Simulation summary

## InK2RbCl4 (P2/m, #10), +0.75% biaxial strain in the (001) plane
r2SCAN results
remark: without LO-TO splitting
highest Γ-point phonon frequency: 147 cm-1

## W2GaC (P63/mmc), at 1.5 GPa
HSE06 results
remark: without LO-TO splitting
highest Γ-point phonon frequency: 660 cm-1

## NaCaLuH6 (P-6)
PET-OMat-S (machine-learned potential) results
remark: without LO-TO splitting
highest Γ-point phonon frequency: 1218 cm-1

## Al3InSb4 (Pmm2, #25)
PBEsol results
remark: without LO-TO splitting
highest Γ-point phonon frequency: 324 cm-1

## CdZn3Be2Se2Te4 (C2, #5), -1% uniaxial strain along [100]
HSE06 results
remark: without LO-TO splitting
highest Γ-point phonon frequency: 468 cm-1

## ZnCo2Ge2 (P-3m1, #164)
PET-OMat-S (machine-learned potential) results
remark: without LO-TO splitting
highest Γ-point phonon frequency: 287 cm-1

## full-Heusler MnCo2Sb, at 1.5 GPa
r2SCAN results
remark: without LO-TO splitting
highest Γ-point phonon frequency: 244 cm-1

## B2 PdCu (Pm-3m)
PET-OMat-S (machine-learned potential) results
remark: without LO-TO splitting
highest Γ-point phonon frequency: 209 cm-1

## Mg2SrF6 (P-31m, #162)
vdW-DF-cx results
remark: without LO-TO splitting
highest Γ-point phonon frequency: 446 cm-1

## PdVGeSi (Pmn21, #31), on the lattice of HfPdGeSi
PBEsol results
remark: without LO-TO splitting
highest Γ-point phonon frequency: 288 cm-1

## ZnNiRhCa2 (Imm2, #44), at 3 GPa
HSE06 results
remark: without LO-TO splitting
highest Γ-point phonon frequency: 226 cm-1

## zirconium carbide (P6/mmm, #191), on the lattice of ZrO
r2SCAN results
remark: without LO-TO splitting
highest Γ-point phonon frequency: 790 cm-1

## In4P2AsSb (I-42m, #121)
PET-OMAD-S (machine-learned potential) results
remark: without LO-TO splitting
highest Γ-point phonon frequency: 297 cm-1

## tantalum phosphide (I41md, #109), -0.8% biaxial strain in the (001) plane
PBEsol results
remark: without LO-TO splitting
highest Γ-point phonon frequency: 412 cm-1
measured: unstrained TaP (I41md): highest zone-centre phonon = 411 cm⁻¹ (single crystal, Raman at room temperature)

## Al2InN3 (I-4m2, #119), at 20 GPa
PBEsol results
remark: without LO-TO splitting
highest Γ-point phonon frequency: 791 cm-1

## Sn2Au2La (I4/mmm, #139)
MACE-MPA-0 (machine-learned potential) results
remark: without LO-TO splitting
highest Γ-point phonon frequency: 196 cm-1

## SnZrSe4 (C2/m, #12)
r²SCAN+rVV10 results
remark: without LO-TO splitting
highest Γ-point phonon frequency: 251 cm-1

## AlZnLa (Imm2, #44)
r2SCAN results
remark: without LO-TO splitting
highest Γ-point phonon frequency: 262 cm-1

## BSCl (P21/m, #11)
PET-MAD-S 1.6+D3(BJ) (machine-learned potential) results
remark: without LO-TO splitting
highest Γ-point phonon frequency: 899 cm-1

## γ′-Co3Ta
HSE06 results
remark: without LO-TO splitting
highest Γ-point phonon frequency: 308 cm-1

## Ba3Se2Te (P-3m1, #164)
r2SCAN results
remark: without LO-TO splitting
highest Γ-point phonon frequency: 149 cm-1

## ZnMgTe2 (I-42d, #122)
HSE06 results
remark: without LO-TO splitting
highest Γ-point phonon frequency: 259 cm-1

## TiSe2I2 (C2/m, #12), on the lattice of ZrSe2I2
r²SCAN+D3(BJ) results
remark: without LO-TO splitting
highest Γ-point phonon frequency: 336 cm-1

## Sc2H2IBr3 (P3m1)
HSE06+D3 results
remark: without LO-TO splitting
highest Γ-point phonon frequency: 1012 cm-1